Simulation summary

Crystal, Space group, System, lab value, Functional, Remark, top zone-centre optical mode [cm^-1]
27R-SiC, R3m, -1.5% uniaxial strain along [1-100], "unstrained SiC (3C (zinc blende), F-43m): highest zone-centre phonon 797.5 cm⁻¹ (292 K, FTIR reflectance)", non-SCC DFTB (tight binding), without LO-TO splitting, 836
VNi2Ag, P4/mmm, -, -, PBEsol, without LO-TO splitting, 292
ordered Rb₀.₅Na₀.₅Mg₀.₂₅Zn₀.₇₅As, No. 42, -, -, PBEsol, without LO-TO splitting, 299
Pb3 Se1 Te4 Zn2, No. 160, -, -, r2SCAN, without LO-TO splitting, 194
Fe3 Ge2 Pb1, No. 187, -, -, PBEsol, without LO-TO splitting, 294
Ag1 Co1 Ir1 Ni1, No. 25, on the lattice of CoNiAgCu, -, r2SCAN, without LO-TO splitting, 309
Al2 Cu1 Ni1, No. 123, -, -, HSE06, without LO-TO splitting, 343
Ge1 Na2 Pb1 Se4, No. 8, +0.75% biaxial strain in the (010) plane, -, PBEsol, without LO-TO splitting, 263
As2 Ba1 Lu2, No. 139, -, -, HSE06, without LO-TO splitting, 176
Co1 In1 Mn2, No. 99, -, -, r2SCAN, without LO-TO splitting, 246
Al1 B2 Ba1 Ga1 O7, No. 146, "+2.4% uniaxial strain along [11-20], other dimensions held", -, PBEsol, without LO-TO splitting, 1263
Cd5 O1 Se4, No. 119, on the lattice of Cd5OS4, -, HSE06, without LO-TO splitting, 429
lithium aluminum ditelluride, No. 164, -, -, PET-MAD-S 1.6 (machine-learned potential), without LO-TO splitting, 311
ordered In₀.₂₅Ga₀.₇₅P₀.₅Sb₀.₅, No. 156, -, -, PBEsol, without LO-TO splitting, 343
inverse perovskite La₃InO, -, -, -, HSE06, without LO-TO splitting, 339
Hg1 Pb2 Se1 Te2, No. 1, -, -, MACE-MPA-0 (machine-learned potential), without LO-TO splitting, 129
Ca2 Mg1 N1 Sb1, No. 123, -, -, r2SCAN, without LO-TO splitting, 449
ordered Cs₁.₅Rb₀.₅N₃Br, No. 75, -, -, PET-OMat-S (machine-learned potential), without LO-TO splitting, 2130
Ga1 K1 Te2, No. 140, -, -, PET-MAD-S 1.6 (machine-learned potential), without LO-TO splitting, 228
Co4 Ga3 Mn1, No. 166, -2.4% biaxial strain in the (0001) plane, -, PBEsol, without LO-TO splitting, 298
Nb2TiMo, C2/m, -, -, PET-MAD-S 1.6 (machine-learned potential), without LO-TO splitting, 215
F2 Fe2 O1 Pb2 S2, No. 139, at 4 GPa, -, r2SCAN, without LO-TO splitting, 561
YTi2N3, I4/mmm, -, -, HSE06, without LO-TO splitting, 610
ordered HfS₂Br₁.₅Cl₀.₅, No. 1, -, -, rVV10, without LO-TO splitting, 512